| formula | space group | case | experiment | functional | remark | volume [Å³/atom] |
|---|---|---|---|---|---|---|
| tetragonal RhPt$_{8}$ | I4/mmm | +0.75% uniaxial strain parallel to [001] | - | PBEsol | - | 15 |
| tetragonal CoAu$_{6}$Al | P4/mmm | - | - | PBEsol | not the ground state | 16 |
| monoclinic CrPd$_{2}$ | P2$_{1}$/m | - | - | PBEsol | - | 14 |
| Cu3Ga2Sn | Amm2 | - | - | r2SCAN | - | 15 |
| eta-AuSn$_{4}$ | Ccce | +3.6% uniaxial strain parallel to [100] | unstrained AuSn4 (Aea2): volume 24.84 Å³/atom (diffraction) | r2SCAN | - | 26 |
| tetragonal ZrNH | P4$_{2}$22 | - | - | r2SCAN | - | 11 |
| V4ZnC2As | P-6m2 | +0.75% uniaxial strain along [11-20] | - | HSE06 | - | 12 |
| cubic In$_{2}$Bi | Fm-3m | - | - | SCAN | - | 34 |
| rhombohedral NaLaHf$_{2}$O$_{6}$ | R3 | - | - | r2SCAN-L | - | 13 |
| hexagonal niobium monosulfide | P-6m2 | under biaxial strain of +1% in the (10-10) plane | unstrained NbS (P-6m2): volume 15.55 Å³/atom (diffraction) | r2SCAN+rVV10+SOC | - | 16 |
| L12 Pt$_{3}$Sn | Pm-3m | -2% uniaxial strain parallel to [111] | unstrained Pt3Sn (Pm-3m): volume 16.00 Å³/atom (diffraction) | vdW-DF-cx | - | 16 |
| orthorhombic MgHg$_{2}$Zn$_{3}$Te$_{6}$ | Pmm2 | - | - | PBEsol | - | 31 |
| monoclinic Mg$_{2}$PbZnSe$_{4}$ | Pm | - | - | HSE06 | - | 27 |
| Sr3Al2O6 | R-3c | - | - | MACE-MPA-0 (machine-learned potential) | - | 16 |
| orthorhombic ordered MnGa$_{0.25}$Al$_{0.75}$ | Pmmm | NSP calculation | - | PBEsol | - | 12 |
| monoclinic Zr$_{6}$CN$_{4}$O | C2 | under biaxial strain of -1.5% in the (001) plane | - | PET-OMat-S (machine-learned potential) | - | 12 |